Computed values

B2 CsBr | PBEsol+D3(BJ) | volume: 35.9 Å³/atom
ScLuAl2O6 (Pmma), at 4 GPa | PET-OMAD-S (machine-learned potential) | volume: 9.5 Å³/atom
ZnO (P42/mmc) | RPBE+U | volume: 12.3 Å³/atom; vs expt.: ZnO (P63mc): volume = 11.90 Å³/atom (298 K, diffraction)
tetragonal IrCu$_{2}$ (I4/mmm) | GGA-PBEsol | volume: 12.4 Å³/atom
NaCoCl3 (Cmcm) | MACE-MPA-0 (machine-learned potential) | volume: 20.7 Å³/atom
orthorhombic Ti$_{2}$HfCN$_{2}$ (Imm2), +1% uniaxial strain along [100] | PET-OMAD-S (machine-learned potential) | volume: 10.3 Å³/atom
ordered Hg0.25Zn0.75Se0.25S0.25Te0.5 (Cm) | Stillinger-Weber (force field) | volume: 26.0 Å³/atom
tetragonal LaLuAl$_{2}$O$_{6}$ (I$\bar{4}$2m), -1.5% biaxial strain in the (001) plane | PET-OMat-S (machine-learned potential) | volume: 10.4 Å³/atom
tetragonal Cu$_{2}$SiO$_{4}$ (I$\bar{4}$2m) | GGA-PBEsol (remark: not the ground state; doubtful) | volume: 11.2 Å³/atom
rhombohedral Sc$_{2}$InGaO$_{6}$ (R3), R3 order with 54% unlike pairs | MACE-MPA-0 (machine-learned potential) | volume: 11.8 Å³/atom
trigonal InGaSb$_{2}$ (P3m1), -2% biaxial strain in the (0001) plane | PBE+D3 | volume: 31.5 Å³/atom
Mg4SnSiO8 (P3m1), +0.5% uniaxial strain along [0001] | DFT-LDA | volume: 11.1 Å³/atom
trigonal Ge$_{2}$SeTe (P3m1) | PET-OMat-S (machine-learned potential) | volume: 26.1 Å³/atom
Rb2CrF6 (Fm-3m), +1% biaxial strain in the (001) plane | GGA-PBEsol | volume: 17.0 Å³/atom; vs expt.: unstrained Rb2CrF6 (Fm-3m): volume = 17.20 Å³/atom (diffraction)
cubic BaFeO3 (Pm-3m), +1% biaxial strain in the (001) plane | GGA-PBE | volume: 12.6 Å³/atom; vs expt.: unstrained BaFeO3 (R3m): volume = 13.08 Å³/atom (293 K, diffraction)
GdCu5 (P6/mmm), -1% biaxial strain in the (0001) plane | r²SCAN | volume: 14.5 Å³/atom; vs expt.: unstrained GdCu5 (P6/mmm): volume = 14.96 Å³/atom (diffraction)
cubic NaTl (Fd$\bar{3}$m) | PBE+D4 | volume: 27.5 Å³/atom; vs expt.: volume = 25.97 Å³/atom (diffraction)
orthorhombic PdNi$_{3}$ (Cmmm) | MACE-MPA-0 (machine-learned potential) | volume: 12.2 Å³/atom
rhombohedral Co$_{3}$PO$_{4}$F$_{3}$ (R3) | vdW-DF-cx | volume: 12.5 Å³/atom
GaAlPSb (Pmm2) | PET-OMAD-S (machine-learned potential) | volume: 24.2 Å³/atom
sphalerite (ZnS) | DFT-LDA | volume: 18.7 Å³/atom; vs expt.: volume = 19.84 Å³/atom (diffraction)
orthorhombic Ba$_{4}$PbZr$_{5}$O$_{15}$ (Cmmm) | r²SCAN | volume: 14.8 Å³/atom
tetragonal SrAl$_{2}$TiO$_{6}$ (I$\bar{4}$2m) | GGA-PBE | volume: 10.1 Å³/atom
1T-RhTe$_{2}$ (P$\bar{3}$m1) | GGA-PBE | volume: 24.7 Å³/atom; vs expt.: RhTe2 (Pa-3): volume = 22.27 Å³/atom (diffraction)